{"formula": "Cr3Si-type Mo3Al", "xc": "rev-vdW-DF2", "cell volume per atom [Å³ per atom]": 15.1}
{"formula": "PbCl2-type ThS2", "sg": "Pnma", "experiment": "a = 7.267, b = 4.273, c = 8.615 Å (diffraction, on the paper's own axes)", "xc": "HSEsol", "unit-cell parameter a [Å]": 7.207, "unit cell dimension b [Å]": 4.240, "lattice constant c [Å]": 8.548}
{"formula": "tetragonal HgIn2Te4", "sg": "I-42m", "experiment": "electronic permittivity 8.53 (defect stannite, single crystal, along c, 300 K, infrared reflectivity)", "xc": "r2SCAN0", "ε∞": 8.09}
{"formula": "orthorhombic barium magnesium fluoride", "sg": "Cmc21", "experiment": "refractive index 1.4678 (at 532 nm, along c)", "xc": "RPBE", "remark": "of the electrons alone, at long wavelengths", "refraction index": 1.48, "birefringence": 0.0372}
{"formula": "La5Ge3", "sg": "P63/mcm", "xc": "r2SCAN+rVV10", "net spin moment [μB/atom]": 0.18}
{"formula": "orthorhombic manganese sesquioxide", "sg": "Pbca", "experiment": "a = 9.412, b = 9.418, c = 9.423 Å (diffraction, on the paper's own axes)", "xc": "SCAN", "unit-cell parameter a [Å]": 9.399, "unit cell dimension b [Å]": 9.425, "lattice constant c [Å]": 9.340}
{"formula": "Tl4PbTe3", "sg": "I4/mcm", "experiment": "band gap 0.19 eV (tetragonal, single crystal, ellipsometry / UV-vis diffuse reflectance)", "xc": "HSEsol", "computed band-gap energy [eV]": 0.19}
{"formula": "MgCr2O4", "sg": "Fd-3m", "experiment": "formation enthalpy -1786.1 kJ/mol (298 K)", "xc": "rev-vdW-DF2", "E_form [eV/atom]": -2.37}
{"formula": "hexagonal magnesium diboride", "experiment": "volume 9.68 Å³/atom (diffraction)", "xc": "B3LYP", "cell volume per atom [Å³ per atom]": 9.6}
{"formula": "cubic spinel cadmium indate", "experiment": "volume 13.75 Å³/atom (diffraction)", "xc": "r2SCAN+D3", "cell volume per atom [Å³ per atom]": 13.8}
{"formula": "cubic zirconium dodecaboride", "sg": "Fm-3m", "experiment": "volume 7.82 Å³/atom (293 K, diffraction)", "xc": "r2SCAN+rVV10", "cell volume per atom [Å³ per atom]": 7.8}
{"formula": "monoclinic KEuSiS4", "sg": "P21", "experiment": "band gap 1.72 eV", "xc": "r2SCANh", "computed band-gap energy [eV]": 0.68}